Q: What does HSE06+D3 give for monoclinic ZnGeO3 (P21/m)?
A: The volume is 12.3 Å³ per atom.

Q: What does PET-OMat-S (machine-learned potential) give for tetragonal AuAgSn4 (P4/mmm)?
A: The volume is 26.1 Å³ per atom.

Task: estimate the r²SCAN result for tetragonal Mo2Au (I4/mmm) (at 10 GPa).
Answer: volume 15.5 Å³ per atom

Q: What does r²SCAN give for orthorhombic La2Ni2O5 (Pbam)?
A: The volume is 11.9 Å³ per atom.

Task: estimate the GGA-PBEsol result for rhombohedral Zr2IrCo3 (R-3m).
Answer: volume 14.0 Å³ per atom

Task: estimate the MACE-MPA-0 (machine-learned potential) result for monoclinic HfZr3Ni2Ge2Si2 (Cm) (-1.5% biaxial strain in the (010) plane).
Answer: volume 16.1 Å³ per atom

Q: What does r²SCAN give for trigonal Ga4NP3 (P3m1) (at 6 GPa)?
A: The volume is 17.0 Å³ per atom.

Task: estimate the PET-OMAD-S (machine-learned potential) result for rhombohedral InSbTe2 (R-3m).
Answer: volume 30.5 Å³ per atom

Task: estimate the GGA-PBEsol result for Fe7Ni (P2/m).
Answer: volume 10.9 Å³ per atom

Task: estimate the PET-MAD-S 1.6 (machine-learned potential) result for monoclinic VTa5C6 (C2/m).
Answer: volume 10.8 Å³ per atom

Q: What does r²SCAN give for rhombohedral Ge3Si4C3 (R3m) (+3% uniaxial strain along [11-20])?
A: The volume is 15.3 Å³ per atom.

Experiment gives BaNbO3 (Pm-3m) at ambient pressure a volume of 13.18 Å³/atom (diffraction).
Q: What does GGA-PBEsol give for BaNbO3 (Pm-3m) (at 12 GPa)?
A: The volume is 12.8 Å³ per atom.